Bi2Te2S, 2D sheet; PBE+D4; ionization potential 5.4 eV
h-WO3 in P6/mmm, -1% strain applied along the [11-20] axis; DFT (PBE); energy relative to the unstrained cell 1.848 meV/atom; uniaxial stress, positive in tension -3.573 GPa
cadmium mercury zinc telluride (Cd2HgZnTe4) in P3m1, ordered P3m1 structure with 30% unlike-atom pairs; DFT-LDA (remark: doubtful: it includes the strain energy of another functional's geometry); energy relative to the P3m1 order with 20% unlike pairs 0.379 meV/atom
InN in P63/mmc; r²SCAN+rVV10; bulk modulus 177 GPa [experiment: InN (wurtzite, P63mc): bulk modulus = 125 GPa (X-ray diffraction)]
wurtzite SiGe in P63mc, +3.6% biaxial strain in the (0001) plane; vdW-DF-cx; volume 23 Å³ per atom
AgGeVO5 in C2/c; r2SCAN meta-GGA; net magnetic moment 0.0 μB per atom
platinum zirconium titanium sulfide (PtZrTiS6), 2D sheet; PBE+SOC; calculated smallest direct gap 1.119 eV
GaBSb2 in P-4m2, at 4 GPa; DFT (PBE); lattice constant a 3.938 Å; lattice constant c 5.774 Å; density 6.009 g/cm³; mean distance to the nearest neighbour 2.386 Å; mean distance from the B site to its 4 nearest neighbours 2.325 Å
AlBiO3 in R-3, +1.2% biaxial strain in the (0001) plane; PBEsol+D3 (remark: doubtful: it relaxed to a cell whose proportions differ from the given one's by over 8%); calculated band gap 2.4 eV
hafnium tungsten molybdenum nitride (Hf2WMoN4) in C2/m, +1.2% strain applied along the [010] axis; DFT (PBEsol); density of states within about 0.2 eV of the Fermi level 0.249 states/eV per atom; energy relative to the unstrained cell 1.938 meV/atom; uniaxial stress, positive in tension 4.910 GPa
Mg2Al5 in I4/mmm; DFT (PBE); density of states within about 0.2 eV of the Fermi level 0.380 states/eV per atom
K2NiF4-type Sr2MoO4; DFT (PBE); volume 15 Å³ per atom
zirconium aluminum carbide (Zr3Al3C5) in P63/mmc; r2SCAN meta-GGA; volume 12 Å³ per atom
zinc indium scandium oxide (Zn4InScO7) in P63/mmc; DFT (PBE); mean electron effective mass 0.21 electron masses
NiAs-type CrSb in P63/mmc, spins alternating (0001) planes; r2SCAN meta-GGA; volume 21 Å³ per atom [experiment: CrSb (P63/mmc): volume = 19.88 Å³/atom (diffraction)]
SrCaH4 in Pmn21, on the lattice of BaCaH4; HSE06@PBE; calculated band gap 4.1 eV